First-principles data

Calculations on gallium(II) sulfide (Fm-3m) with PBE+D3(BJ) yield a V/N of 18 Å3/atom. Experimentally, GaS (P63/mmc) has a volume of 21.57 Å³/atom (diffraction).
With DFT-PBE, we obtain for La6ZnInC2 (P4/mmm) a V/N of 29 Å3/atom.
Calculations on PZT 50/50 (Pmm2) (-4.5% axial strain in the [010] direction) with SevenNet-0 (machine-learned potential) yield a V/N of 15 Å3/atom.
Calculations on MoPdGe (P4/nmm) with DFT-r2SCAN yield a V/N of 16 Å3/atom.
With SevenNet-l3i5 (machine-learned potential), we obtain for CdAlInTe4 (I-4) a V/N of 35 Å3/atom.
Calculations on corundum-type chromium(III) oxide (-2.25% axial strain in the [0001] direction) with MACE-MPA-0 (machine-learned potential) yield a V/N of 10 Å3/atom. When unstrained Cr2O3 (R-3c) is measured, the volume is 9.64 Å³/atom (diffraction).
With DFT-PBEsol, we obtain for ScNbSn4 (I422) a V/N of 23 Å3/atom.
With DFT-PBEsol, we obtain for LuIr3B2 (P6/mmm) a V/N of 13 Å3/atom.
Calculations on neodymium cuprate (I4/mmm) ((001)-plane biaxial strain: +1.5%) with CHGNet 0.3.0 (machine-learned potential) yield a V/N of 14 Å3/atom. When unstrained Nd2CuO4 (I4/mmm) is measured, the volume is 13.57 Å³/atom (293 K, diffraction).
With DFT (LDA), we obtain for ordered Mg0.5Cd0.5F2 (Cmmm) ((010)-plane biaxial strain: +1.5%) a V/N of 13 Å3/atom.
With rigid-ion Morse (force field), we obtain for GeSiO4 (P2) (-1.5% uniaxial strain along [001]) (remark: doubtful: the cell may not be fully relaxed) a V/N of 14 Å3/atom.
With DFT-PBEsol, we obtain for ZrTaWC3 (P3m1) a V/N of 11 Å3/atom.